Calculated properties

| Compound | Space group | System | Theory | Remark | Result | experimental value |
|---|---|---|---|---|---|---|
| Sn3Ge2SiN8 | R3m | O substituting for N (site 1 of 4), 1 in 32 | DFT-r2SCAN | - | calculated max. energy gap near EF 1.046 eV; calculated E_LUMO − E_HOMO 0.000 eV | - |
| Ti3Zr2Ge4(010) slab | P21/c | d_slab = 13.8 Å | PET-OMat-S (machine-learned potential) | - | surface energy 1.93 J m⁻² | - |
| SrMgIrO6 | P312 | - | rMS-RPBEl | - | mean density of states in a window of roughly ±0.2 eV centred on EF 0.614 states/eV per atom | - |
| Al5Ag | P4/mmm | Cd substitutional on Al (Cd_Al) (site 1 of 3), substituted fraction x = 1/20 | DFT-r2SCAN | doubtful | ΔE_sub 0.80 eV | - |
| Ti6BP2 | P-62m | - | DFT-r2SCAN | - | length of lattice vector a 6.565 Å; c 3.367 Å | - |
| MgY2CoO6 | R-3 | (11-20) surface, 5.4 Å film | DFT-PBEsol | - | mean density of states in a window of roughly ±0.2 eV centred on EF 0.519 states/eV per atom; spin polarization near EF -85.67 %; largest local spin magnetic moment μ_spin 1.895 Bohr magnetons | - |
| SnNiMg14 | Amm2 | neutral Mg vacancy (V_Mg) (site 2 of 7), pure-element reservoirs, 32-atom supercell | TPSS | doubtful: it includes the strain energy of another functional's geometry | formation enthalpy 0.89 eV | - |
| 4H-Ge | P63/mmc | Pd substituting for Ge (site 2 of 2), 1 in 32 | optB88-vdW | - | calculated E_LUMO − E_HOMO 0.000 eV | - |
| CuScBaTe3(010) slab | P21/m | d_slab = 8.5 Å | HISS+SOC | - | electron affinity χ 3.05 eV | - |
| GaNiPdMn(100) slab | I-4m2 | d_slab = 9.5 Å | HISS | - | E_vac − EF 4.29 eV | - |
| IrRuMgGe(110) slab | F-43m | d_slab = 8.5 Å | WC | - | mean density of states in a window of roughly ±0.2 eV centred on EF 0.772 states/eV per atom | - |
| PtNbSi | Pnma | - | TASK | - | mean density of states in a window of roughly ±0.4 eV centred on EF 0.491 states/eV per atom | - |
| Co3IrRu | - | (010) surface slab, ≈7-Å-thick layer with the outermost Co substituted by Mn, indices in the ordered crystal's lattice basis | DFT-HSE06 | doubtful | E_vac − EF 4.14 eV | - |
| Y4AsTe3 | Cmmm | neutral Te vacancy (site 2 of 2), 32-atom cell | optB88-vdW | - | mean density of states in a window of roughly ±0.4 eV centred on EF 0.518 states/eV per atom | - |
| Ni3Pt2(110) slab | I4/mmm | d_slab = 5.7 Å | r2SCAN+rVV10 | - | mean density of states in a window of roughly ±0.2 eV centred on EF 1.038 states/eV per atom; spin polarization near EF -56.92 %; largest local spin magnetic moment μ_spin 1.062 Bohr magnetons | - |
| AgNa2Cl3(100) slab | Immm | d_slab = 7.9 Å | mBEEF | - | VBM depth below vacuum 6.03 eV | - |
| Ni2CoMo2Si4 | P-3m1 | - | optPBE-vdW | - | mean density of states in a window of roughly ±0.2 eV centred on EF 0.980 states/eV per atom | - |
| Y4InSnC2 | P-6m2 | (11-20) surface, 3.6 Å film | DFT-r2SCAN | - | mean density of states in a window of roughly ±0.2 eV centred on EF 0.415 states/eV per atom | - |
| scheelite-type lithium scandium tetrafluoride(001) slab | - | d_slab = 7.5 Å | DFT-HSE06 | - | VBM depth below vacuum 10.80 eV | - |
| Cu2ZnGeSe4 (copper zinc germanium selenide) | Fmm2 | - | PET-OMAD-S+D3(BJ) (machine-learned potential) | - | cell volume per atom 20.7 Å³ per atom | Cu2ZnGeSe4 (I-42m): volume = 21.73 Å³/atom (diffraction) |
| ScRbCs2F6 | - | (110) surface slab, ≈13-Å-thick layer with the outermost F substituted by Cl, indices in the ordered crystal's lattice basis | DFT-HSE06 | - | electron affinity χ 2.07 eV | - |
| La6SiGe2Se3 | C2/m | neutral La vacancy (V_La) (next to 1 Ge, 3 Se and 2 Si), pure-element reservoirs, 36-atom supercell | DFT-HSE06 | doubtful: it includes the strain energy of another functional's geometry | formation enthalpy 5.83 eV | - |
| AlGa3Se2S2Te2 | P1 | - | HSE12 | doubtful: it includes the strain energy of another functional's geometry | Ga2SeSTe–Al2SeSTe mixing energy (Cc endmembers as reference) -3.242 meV per atom | - |
| Co3Rh3Ir3VTa2 | P-1 | - | DFT-PBEsol | - | B0 304 GPa | - |